Calculations on Cs3As5O9 in P31m, no. 157 with hybrid DFT (HSE06) yield a calculated min. direct gap of 4.376 eV. With HSE06@PBE, we obtain for SiGe in R-3m, no. 166 (+1.5% [0001] uniaxial strain) a calculated min. direct gap of 1.689 eV. With DFT (LDA), we obtain for paraelectric lithium niobate a calculated min. direct gap of 2.695 eV. Measurements on LiNbO3 (R3c) find a smallest direct gap of 3.9 eV (single crystal, 298 K, direct transition). With vdW-DF, we obtain for Sn4SSe3 in P4/mmm, no. 123 (keeping the Pb4SSe3 lattice) a calculated min. direct gap of 0.226 eV. In experiments on unstrained Sn4SSe3 (alloy, Pnma), the band gap is 0.99 eV (77 K). Calculations on B1 lithium chloride (P = 12 GPa) with mBJ yield a calculated min. direct gap of 8.951 eV. As measured, LiCl (Fm-3m) at ambient pressure has a band gap of 9.4 eV. Calculations on SnGe2O6 in C222, no. 21 (keeping the Ti2SnO6 lattice) with DFT (PBEsol) yield a calculated min. direct gap of 1.593 eV. With HSE03, we obtain for a sheet of PtZrTiS6 a calculated min. direct gap of 1.803 eV. With HSE06@PBE, we obtain for orthorhombic tridymite (silica) in C2221, no. 20 a calculated min. direct gap of 7.359 eV. Experiment gives SiO2 (P42/mnm) an optical gap of 8.75 eV (single crystal, 290 K, optical absorption threshold). With r²SCANh, we obtain for 2H-germanium a calculated min. direct gap of 0.495 eV. With hybrid DFT (HSE06), we obtain for SiGe5N8 in Cc (-2.4% biaxial strain in the (001) plane) a calculated min. direct gap of 4.756 eV. With DFT (r2SCAN), we obtain for KAgO in I4/mmm (+4.5% shear strain between [110] and [001]) a calculated min. direct gap of 2.008 eV. Calculations on a sheet of MoS2 (molybdenum disulphide) with optB86b-vdW yield a calculated min. direct gap of 1.759 eV. Calculations on NbO2F (niobium dioxyfluoride) in P4/mmm, no. 123 with DFT (LDA) yield a calculated min. direct gap of 1.952 eV. In experiments on NbO2F (alloy, Pm-3m), the band gap is 3.2 eV. With GW (G₀W₀@PBE), we obtain for RbLaF4 in R-3m, no. 166 (remark: doubtful) a calculated min. direct gap of 13.73 eV. With PW91, we obtain for InGa2N3 in P3m1 (+2.25% shear strain between [11-20] and [0001]) a calculated min. direct gap of 0.412 eV. With TASK, we obtain for Cd6S3SeTe2 in P3m1, no. 156 a calculated min. direct gap of 1.275 eV. Calculations on LiInSe2 (lithium indium selenide) in P-4m2, no. 115 with DFT (r2SCAN) yield a calculated min. direct gap of 1.692 eV. Measurements on LiInSe2 (Pna21) find a band gap of 2.83 eV (298 K). With hybrid DFT (HSE06), we obtain for NaCl-type cesium iodide a calculated min. direct gap of 4.977 eV. Measurements on CsI (B2 (CsCl-type), Pm-3m) find a band gap of 6.3 eV. With hybrid DFT (HSE06), we obtain for Sc2Ge2Te5 in P-3m1, no. 164 a calculated min. direct gap of 1.110 eV. With DFT (PBE), we obtain for BaSrTi2O6 in P4/mmm (+1% uniaxial strain along [001], other dimensions held) a calculated min. direct gap of 1.974 eV. As measured, BaSrTi2O6 (alloy, Pm-3m) has a smallest direct gap of 3.96 eV (film, optical transmittance). With DFT (PBE), we obtain for SrAl2ZrO6 in Imm2, no. 44 a calculated min. direct gap of 3.525 eV. With DFT (LDA), we obtain for Ba3Sc2O6 in I4/mmm, no. 139 a calculated min. direct gap of 1.919 eV. Calculations on Na3BN2 in P21/c, no. 14 (+0.8% (100) biaxial strain) with DFT (PBEsol) yield a calculated min. direct gap of 1.801 eV. With HSEsol, we obtain for wurtzite beryllium telluride (+0.75% (0001) biaxial strain) a calculated min. direct gap of 3.348 eV. As measured, unstrained BeTe (F-43m) has a smallest direct gap of 4.1 eV (298 K). With hybrid DFT (HSE06), we obtain for GeSi2N4 in R3m a calculated min. direct gap of 3.981 eV. Calculations on Cs2Pb2Cl3Br3 in P-4m2 (+2% biaxial strain in the (001) plane, other dimensions held) with HSE06@PBE yield a calculated min. direct gap of 2.341 eV. Experimentally, unstrained CsPbBr1.5Cl1.5 (alloy, Pnma) has a band gap of 2.6 eV (diffuse reflectance). With DFT (PBEsol), we obtain for ScIn3Al2N6 in Cm a calculated min. direct gap of 1.344 eV. Calculations on K3AgCr2O8 in P-3m1 with PBE0 yield a calculated min. direct gap of 4.364 eV. With HSE06@PBE, we obtain for Sn3PtS6Se2 in Cm, no. 8 (P = 3 GPa) a calculated min. direct gap of 1.435 eV. Calculations on Li5AgCl6 in C2/m, no. 12 (+1% (010) biaxial strain) with DFT (LDA) yield a calculated min. direct gap of 3.529 eV. With HSE06@PBE, we obtain for ZrSiC2 in P3m1 a calculated min. direct gap of 1.917 eV. With GW (G₀W₀@PBE), we obtain for YTaO4 (yttrium tantalate) in P-4m2, no. 115 (P = 3 GPa) a calculated min. direct gap of 4.059 eV. Experimentally, YTaO4 (C2/c) at ambient pressure has a band gap of 5.0 eV (transmittance).